DFT results

DFT (PBE) run on EuPbS2 (R-3m), -1.5% biaxial strain in the (0001) plane finished: net magnetic moment μ = 1.75 Bohr magnetons per atom
DFT (PBEsol) run on ZnCd2Pt (P4/mmm, tetragonal) finished: formation energy per atom = -0.12 eV per atom
DFT (PBEsol) run on TaZrSiGe (Pm, monoclinic) finished: atomic volume = 16.6 Å3/atom
CHGNet 0.3.0 (machine-learned potential) run on ordered MoSe0.5S1.5, two-dimensional crystal, +0.8% biaxial strain in its plane (remark: without LO-TO splitting) finished: highest Γ-point phonon frequency = 401 cm⁻¹
DFT (PBE) run on C15 NbCo2 (Fd-3m), +3% biaxial strain in the (001) plane, other dimensions held finished: DOS within ~0.2 eV of E_F = 1.688 states/eV per atom, spin polarization around the Fermi energy = -12.00 %, largest local magnetic moment (spin contribution) = 0.393 μ_B, mean in-plane stress σ_∥ (positive = tensile) = 13.04 GPa
WC run on ordered Sc0.5In0.5N (C2/m, monoclinic) finished: calculated energy band gap = 1.44 eV
DFT (PBEsol) run on cubic perovskite TiBaO3, -1.5% biaxial strain in the (001) plane finished: atomic volume = 12.4 Å3/atom [observed: unstrained TiBaO3 (Pm-3m): volume = 12.86 Å³/atom (diffraction)]
DFT-LDA run on AlGa2As3 (Imm2, orthorhombic), +1% biaxial strain in the (001) plane finished: atomic volume = 22.5 Å3/atom
PBE+D4 run on ordered CdS0.6Se0.4 (R3m, rhombohedral), +1.5% uniaxial strain along [0001], other dimensions held finished: electron effective mass m* = 0.09 m0
SevenNet-l3i5 (machine-learned potential) run on ScIn2AlO6 (R3) finished: isotropic shear modulus μ (Hill approximation) = 73.64 GPa, Hill-averaged Young's modulus = 192.9 GPa, C11 = 295.6 GPa, C12 = 143.1 GPa, C13 = 105.8 GPa, C33 = 239.2 GPa
rev-vdW-DF2 run on zinc-blende Sn0.5Ge0.5 finished: atomic volume = 30.4 Å3/atom
DFT (PBE) run on AlGaCr4C2 (P-6m2, hexagonal) finished: DOS within ~0.2 eV of E_F = 0.843 states/eV per atom
DFT (PBEsol) run on MnSc2O3S (P-6m2, hexagonal) finished: ρ_calc = 3.524 g/cm³, average nearest-neighbour interatomic distance = 2.092 Å, unit-cell edge length a = 3.344 Å, mean Mn-site bond distance (CN = 3) = 1.931 Å
DFT (PBE) run on NbTaLi2O6 (R3, rhombohedral), at 2.5 GPa finished: unit-cell edge length a = 5.216 Å, c lattice constant = 14.21 Å, ρ_calc = 5.707 g/cm³, average nearest-neighbour interatomic distance = 1.948 Å, minimum distance from Nb to its nearest neighbors = 1.897 Å, first-shell Nb bond distance (max.) = 2.131 Å
DFT-LDA run on h-BN (P63/mmc), +1% biaxial strain in the (0001) plane (remark: doubtful) finished: m_h* (harmonic average over directions) = 0.912 m0
GFN1-xTB (tight binding) run on hexagonal close-packed Rh finished: atomic volume = 14.4 Å3/atom [observed: Rh (Fm-3m): volume = 13.75 Å³/atom (diffraction)]